Calculated properties

* L12 Rh3V, uniaxial strain ε = -1.2% along [001]: optB88-vdW density of states within about 0.2 eV of the Fermi level 0.638 states/eV per atom, mean Fermi velocity 4.713 10⁵ m/s, energy relative to the unstrained cell 1.945 meV/atom, uniaxial stress, positive in tension -3.681 GPa
* Pd2NiTi3Ge3 (space group Amm2): r2SCAN+SOC density of states within about 0.2 eV of the Fermi level 0.492 states/eV per atom
* TaHf3CN3 (space group Pmmm): GGA-PBEsol density of states within about 0.2 eV of the Fermi level 0.306 states/eV per atom, shear modulus (Hill average) 176.3 GPa, Young's modulus (Hill average) 440.3 GPa, Poisson's ratio (Hill average) 0.249, longitudinal speed of sound in a polycrystal 6.116 km/s, transverse speed of sound in a polycrystal 3.537 km/s
* Sn3C (space group Imm2): mBEEF density of states within about 0.2 eV of the Fermi level 0.226 states/eV per atom
* L10 FePt (space group P4/mmm), on the lattice of RuPt: WC density of states within about 0.2 eV of the Fermi level 0.666 states/eV per atom, mean Fermi velocity 5.002 10⁵ m/s, spin polarisation near the Fermi level -40.37 %, largest spin moment on one atom 2.976 μB [measured: FePt (P4/mmm): ordered moment 2.8 μB (for Fe, by neutron diffraction, on a bulk sample)]
* Lu4C2SSe (space group P-6m2), on the lattice of Sc4C2SSe: HSE density of states within about 0.2 eV of the Fermi level 0.033 states/eV per atom
* AlNiO3 (space group R-3): SOGGA density of states within about 0.2 eV of the Fermi level 0.472 states/eV per atom, spin polarisation near the Fermi level 99.99 %, largest spin moment on one atom 0.767 μB
* RuNbSi (space group P-6m2), +3% equibiaxial strain in (10-10), other strain components zero: GGA-PBEsol density of states within about 0.2 eV of the Fermi level 0.567 states/eV per atom, mean Fermi velocity 4.993 10⁵ m/s, energy relative to the unstrained cell 39.81 meV/atom, mean in-plane stress, positive in tension 13.55 GPa